First-principles data

crystal & space group & case & experimental value & method & remark & result \\
\hline
Pca2₁ ZrO₂ with 3.12% Mg on cation sites, compensated by vacancies on 1.56% of O sites & - & +1% biaxial strain relative to the polar phase's (001) plane, lowest-energy orientation for this phase, one Zr₃₁MgO₆₃ SQS cell & - & r2SCAN meta-GGA & not checked against measurements & min(apc, bpc, cpc) 5.048 Å; intermediate axis length of the pseudocubic unit cell 5.121 Å; largest of the three pseudocubic cell lengths 5.330 Å \\
gas-phase reaction [YMe3]2 → 2 YMe3 & - & - & - & ωB97M-V//PBE0-D3(BJ) & not checked against measurements & ΔH_diss at 298 K 221.0 kJ/mol; ΔrG (298 K, 1 bar) 161 kJ/mol; ΔrG (500 K, 1 bar) 122 kJ/mol; ΔrG (700 K, 1 bar) 84 kJ/mol \\
α-PbO₂ form of TiO₂ co-doped on the Ti sublattice with 1 Ga and 1 Ta per 16 formula units & - & lowest-energy configuration found, zero stress, space group C2 & - & HSE06 on r2SCAN+rVV10 geometries & not checked against measurements; the α-PbO2-type cell's phonons weren't tested & computed band gap 4.20 eV \\
the reaction Mo((CH3)3CN)2(N(CH3)2)2* → Mo((CH3)3CN)2(N(CH3)2)* + N(CH3)2* on Mo(110) precovered with 9.1 NH per nm² & - & 1.75 nm² cell & - & r2SCAN+rVV10//rev-vdW-DF2 & the same calculation in rev-vdW-DF2 missed its lab check on clean surfaces' barriers; the layer rearranges into a higher form than its reference, and a lower one may exist & transition-state energy referenced to the vapor-phase reactant -0.81 eV \\
NbSn2 & Fddd & axes a < b < c & a = 5.626, b = 9.874, c = 19.116 Å (diffraction, on the paper's own axes) & r2SCAN meta-GGA & - & a-axis length 5.699 Å; lattice constant b 9.882 Å; cell length c 19.204 Å \\
hexagonal La₂O₃ & - & fluorine-vacancy pair (FO–VLa), energetically preferred configuration in each charge state & - & HSE06 hybrid DFT & the supercell may bias an open shell's anisotropy; a charge isn't stable at this strain; not checked against measurements & (-3/-4) charge transition level above the VBM at -1.5% hydrostatic volume change 5.323 eV; thermodynamic transition level ε(-3/-4) relative to the valence band maximum under +2% biaxial strain in the (001) plane 5.050 eV \\
gas-phase reaction GaMe2(SiCl3) → GaMe2 + SiCl3 & - & - & - & ωB97M(2)//PBE0-D3(BJ) & not checked against measurements & bond strength as the dissociation enthalpy at T = 298 K 306.4 kJ/mol \\
Si & Fd-3m & in compression along [100], other stresses relaxed & - & HSE06 on r2SCAN geometries & on a coarse k-mesh that may miss the band edges & Eg at the highest stress reached with r2SCAN 0.00 eV \\